Simulation summary

| compound | space group | system | functional | result | experiment |
|---|---|---|---|---|---|
| beta-BaZrP₂O₈ | - | - | DFT-r2SCAN | mean atomic volume 15.1 Å³/atom | - |
| L12 Rh₃Ta | No. 221 | - | DFT-r2SCAN | theoretical density 14.10 g/cm^3; energy above the convex hull of competing phases -104 meV atom⁻¹; cohesion energy 6.72 eV per atom; electronic density of states at the Fermi level N(E_F) 0.47 per eV per atom | - |
| Pt₂Pd₃ | No. 139 | - | DFT-r2SCAN | median-to-maximum ratio of the plasma frequencies along the three principal axes 1; solar absorptance of a flat surface 22 %; visible light transmittance of a film 10 nm thick 20 %; plasmonic quality factor −ε_1/ε_2 at 633 nm 1.063; power reflection coefficient at 633 nm 77 %; 633 nm reflectivity contrast between light polarizations 0 points | - |
| Rh2NiSn | Fm-3m | - | DFT-r2SCAN | mean atomic volume 14.5 Å³/atom | volume = 14.44 Å³/atom (diffraction) |
| Y₂BaS₄ | No. 62 | - | DFT-r2SCAN | net spin moment 0.00 μB per atom | - |
| AgInTe2 | I-42d | temperature: 300 | DFT-HSE06 | largest principal value of the lattice thermal conductivity tensor at 300 K (HSE06, phonon BTE) 2.43 W/m-K; Tr(κ_L)/3 of the isotope-pure crystal at 300 K from the phonon Boltzmann equation with HSE06 2.36 W/m-K; four-phonon scattering rate normalized to the total rate for heat-carrying phonons at 300 K (BTE at the HSE06 level) 25.6 %; phonon MFP at 50% of cumulative κ_L at 300 K from the HSE06 Boltzmann transport equation 177.1 nm; κ_L along a at 300 K (HSE06, BTE) 2.32 W/m-K; BTE-calculated LTC along the b axis at 300 K using HSE06 2.32 W/m-K | thermal conductivity = 1.57 W/(m K) (polycrystal, 295 K, less the electrons' part, laser flash) |
| ZrLu₂O₅ | No. 63 | - | DFT-r2SCAN | formation energy -3.78 eV per atom | - |
| PdMgDy | No. 189 | (112̄0) slab | DFT-r2SCAN | surface energy σ 1.08 J/m^2 | - |
| Mg₃Se₂S | No. 9 | - | r²SCAN+rVV10 | net spin moment 0.00 μB per atom | - |
| Nb₄Cu₂O₁₁ | No. 9 | - | TASK | calculated TASK band gap indirectness (E_dir − E_g) 0.28 eV | - |
| AlSb | F-43m | - | DFT-PBEsol | refractive index n from the PBEsol ion-clamped permittivity 3.60; minimum phonon energy ħω at q = k_CBM − k_VBM 7.6 meV | refractive index = 3.4 (approximate) |
| Al₂MgSiN₄ | No. 31 | - | DFT-HSE06 | net spin moment 0.00 μB per atom | - |
| BiHg₃Cs | No. 63 | - | r²SCAN+rVV10 | mean atomic volume 32.8 Å³/atom | - |
| CrB-type SrGe | Cmcm | - | DFT-r2SCAN | theoretical density 4.62 g/cm^3; energy above the convex hull of competing phases -47 meV atom⁻¹; cohesion energy 3.56 eV per atom; electronic density of states at the Fermi level N(E_F) 0.26 per eV per atom | - |
| MgSiAsP | No. 9 | - | DFT-r2SCAN | calculated E_gap 1.53 eV | - |
| AlCdSbSe | No. 160 | - | DD-RSH-CAM with spin-orbit coupling | calculated E_g^dir − E_g (DD-RSH-CAM) 0.00 eV | - |
| K₂TeSe₃ | No. 14 | - | r²SCAN+rVV10, harmonic | lowest cell-doubling phonon frequency (r2SCAN, negative if imaginary) 10 1/cm; maximum Γ-point phonon frequency ω_max (r²SCAN, no non-analytic term correction) 237 1/cm; r2SCAN frequency of the lowest optical mode at Γ (negative values denote imaginary frequencies) 16 1/cm; mode-averaged phonon frequency ω_avg from the r2SCAN meta-GGA 114 1/cm; zero-point vibrational energy (ZPVE) from the r2SCAN meta-GGA 21.2 meV atom⁻¹; high-to-low edge ratio of the lowest-lying vibrational band gap at the r2SCAN level (1 if no gap opens) 1.37 | - |
| Rh₃LaP | No. 99 | - | DFT-r2SCAN | theoretical density 9.17 g/cm^3; energy above the convex hull of competing phases -45 meV atom⁻¹; cohesion energy 5.74 eV per atom; electronic density of states at the Fermi level N(E_F) 0.55 per eV per atom | - |
| Cu₂Te₃ | No. 51 | - | DFT-r2SCAN | bulk resistivity at room temperature 61.1 μΩ·cm | - |
| PdZnF₆ | No. 148 | - | DFT-r2SCAN | bulk modulus K 42 GPa | - |
| HgAg₂GeS₄ | No. 121 | - | DFT-r2SCAN | r2SCAN ω_ln for hole doping of 0.1 per atom 8.4 meV | - |
| InNb₆Sb | No. 200 | (211) slab | DFT-r2SCAN | work function 3.94 eV | - |
| MgNi₄O₉ | No. 13 | - | r²SCAN+U | calculated E_gap 0.31 eV | - |
| Li2ZnMnF6 | R3 | temperature: 300 | DFT-r2SCAN | proportion of heat-carrying phonon scattering due to four-phonon interactions in an r2SCAN BTE calculation at 300 K 12.5 %; Λ at κ_cum/κ_L = 0.5 (r2SCAN phonon BTE, 300 K) 12.4 nm | - |